DFT results

formula	space group	case	method	remark	result	measured
ZrMoN2	R-3	neutral molybdenum vacancy (site 1 of 2), 48-atom simulation cell, with respect to the elemental phases	r²SCAN	doubtful: it includes the strain energy of another functional's geometry	formation enthalpy 1.36 eV	-
Sb4Te2Se	C2/m	bromine-for-tellurium substitution (site 1 of 2), 1 of 12 replaced	r2SCAN+D3(BJ)	-	a-axis lattice constant 7.361 Å; lattice parameter b 4.270 Å; c-axis length 27.69 Å; avg. dopant–NN distance (3 neighbors) 3.094 Å; relative change in volume per atom 0.198 %	-
LaYO3	P-6m2	N substituting for O, 1 in 18	GGA-PBEsol	-	substitution energy 5.42 eV	-
Ba2ZnBi2	Cmc21	(100) surface, 9.7 Å film	GGA-PBEsol	-	specific surface energy 0.60 J m⁻²	-
ordered Sc0.625Al0.375N	P4mm	silicon-for-aluminum substitution (site 2 of 2), x_Si = 16.7%	GGA-PBEsol	-	calculated largest E_g near the Fermi energy 0.346 eV; calculated energy of the lowest unoccupied state relative to the highest occupied state 0.000 eV	-
AuCu5Sn4Bi2	P3m1	neutral tin vacancy (site 3 of 4), 36-atom simulation cell	GGA-PBEsol	-	electronic density of states near the Fermi level (within about 0.4 eV) 0.377 states/eV per atom	-
Pd2PtB2	C2	-	HSE	-	calculated band gap 0.00 eV	-
Fe6Pt5Ni(001)	Immm	16.9-Å-thick slab	r²SCAN	-	work function φ 4.87 eV	-
HfB12	Fm-3m	(001) surface, 3.7 Å film	TM	-	work function φ 5.97 eV	-
Ta2Pt2SiGe	Pm	-	SOGGA	-	mean atomic volume 15.4 A^3/atom	-
Fe2PdB2	P4/mbm	-	SevenNet-l3i5 (machine-learned potential)	-	mean atomic volume 9.9 A^3/atom	-
Ga5AlPAs5	Cm	antimony-for-arsenic substitution (site 4 of 5), 1 of 20 replaced	AK13	-	calculated largest E_g near the Fermi energy 1.661 eV; calculated energy of the lowest unoccupied state relative to the highest occupied state 1.661 eV	-
ZrGe2Si3N8	Imm2	carbon-for-nitrogen substitution (next to 1 Ge and 3 Si), 1 of 16 replaced	r2SCAN+rVV10	-	total magnetization of the cell 1 Bohr magnetons; highest spin magnetic moment among all atomic sites 0.293 Bohr magnetons	-
Pd2CuSn	P4/mmm	bismuth-for-tin substitution, 1 of 8 replaced	SevenNet-l3i5 (machine-learned potential)	-	substitution energy 0.84 eV	-
AgCu3	P4/mmm	neutral copper vacancy (next to 12 Cu), 32-site supercell, μ_Cu at the Cu-rich limit	r²SCAN	-	formation enthalpy 1.07 eV	-
La4Ag3Zn	P4/mmm	-	r²SCAN	-	a-axis lattice constant 3.800 Å; c-axis length 15.21 Å	-
ordered Sc3Ga0.25Al0.75	P4/mmm	-	r²SCAN	-	a-axis lattice constant 4.414 Å; c-axis length 17.66 Å	-
Sc8C2N3(110)	C2/m	16.6-Å-thick slab	GGA-PBEsol	-	electronic density of states near the Fermi level (within about 0.2 eV) 0.684 states/eV per atom	-
TiNb2Mo3(110)	P4/mmm	4.5-Å-thick slab	BEEF-vdW	-	work function φ 4.62 eV	-
NaZr2AsTe2(11-20)	R-3m	5.9-Å-thick slab	r²SCAN	-	work function φ 4.02 eV	-
Ti2MoWGe4Si4	C222	-	GGA-PBEsol	-	polycrystalline P-wave velocity 6.435 km s⁻¹; shear sound speed (polycrystalline) 3.804 km s⁻¹; Θ_D (elastic) 516.6 K	-
Co4Cu3	R-3m	-	MEAM (force field)	-	lowest zone-centre optic mode frequency (negative when imaginary) 51.91 cm⁻¹	-
Pt3Ni7(110)	Pmm2	8.4-Å-thick slab	HSE	doubtful: the cells may be in different spin or electronic states, so their differences needn't come from the stated change	work function φ 4.62 eV	-
CuAgO2	I4_122	-	N12	-	mean atomic volume 12.5 A^3/atom	CuAgO2 (R-3m): volume 12.39 Å³/atom (diffraction)